Computed values

- InSiSe3 (P-31m): r2SCAN+rVV10 (remark: without LO-TO splitting) top zone-centre optical mode 544 cm-1
- Na3MoN3 (Cc): r2SCAN (remark: without LO-TO splitting) top zone-centre optical mode 954 cm-1
- MgTiN2 (R-3m): HSEsol (remark: without LO-TO splitting) top zone-centre optical mode 720 cm-1
- stillwellite-type lead borophosphate: r2SCANh (remark: without LO-TO splitting) top zone-centre optical mode 1190 cm-1
- CdZr2O5 (Cmcm): HSE06 (remark: without LO-TO splitting) top zone-centre optical mode 719 cm-1
- SrBON (R-3c): r2SCAN (remark: without LO-TO splitting) top zone-centre optical mode 1303 cm-1
- ZnTe (F-43m): r2SCAN+rVV10 (remark: without LO-TO splitting) top zone-centre optical mode 181 cm-1 [expt.: highest zone-centre phonon = 177 cm⁻¹ (zinc blende, single crystal, 300 K, off-resonance Raman)]
- Dy2O3 (P-3m1): PBE0 (remark: without LO-TO splitting) top zone-centre optical mode 513 cm-1 [expt.: Dy2O3 (Ia-3): highest zone-centre phonon = 589 cm⁻¹ (powder, Raman)]
- Ti3Sn7O20 (Cmmm): r2SCAN (remark: without LO-TO splitting) top zone-centre optical mode 772 cm-1
- Ba2Ti3O8 (P4bm): r2SCAN (remark: without LO-TO splitting) top zone-centre optical mode 911 cm-1
- C5A3 (pentacalcium trialuminate): r2SCAN0 (remark: without LO-TO splitting) top zone-centre optical mode 939 cm-1
- MgNiGe2O6 (C2/c): r2SCAN+U (remark: without LO-TO splitting) top zone-centre optical mode 840 cm-1
- β-GeSe2 (P21/c): r2SCAN+D4 (remark: without LO-TO splitting) top zone-centre optical mode 334 cm-1
- BaBi3Fe3TiO12 (R3): r2SCAN+U (remark: without LO-TO splitting) top zone-centre optical mode 757 cm-1
- β-magnesium arsenide (P-3m1): r2SCANh (remark: without LO-TO splitting) top zone-centre optical mode 295 cm-1
- Pb4SnTe5 (R-3m): r2SCAN+rVV10 (remark: without LO-TO splitting) top zone-centre optical mode 129 cm-1
- Mg2Sn2AsP3 (C2): r2SCAN (remark: without LO-TO splitting) top zone-centre optical mode 357 cm-1
- La4As2O9 (P1): r2SCANh (remark: without LO-TO splitting) top zone-centre optical mode 762 cm-1
- sodium tantalate (NaTaO3) (R-3c): B3LYP (remark: without LO-TO splitting) top zone-centre optical mode 947 cm-1
- GeSiSe3 (P2_1/c): r2SCAN+D4 (remark: without LO-TO splitting) top zone-centre optical mode 453 cm-1
- corundum-type gallium oxide: r2SCANh (remark: without LO-TO splitting) top zone-centre optical mode 716 cm-1 [expt.: Ga2O3 (corundum, R-3c): highest zone-centre phonon = 686.7 cm⁻¹ (film, Raman scattering)]
- GaAl2As3 (Cc): r2SCANh (remark: without LO-TO splitting) top zone-centre optical mode 369 cm-1
- ilmenite-type sodium bismuthate: r2SCANh (remark: without LO-TO splitting) top zone-centre optical mode 590 cm-1
- dolomite-type CaSn(BO3)2: HSE06 (remark: without LO-TO splitting) top zone-centre optical mode 1261 cm-1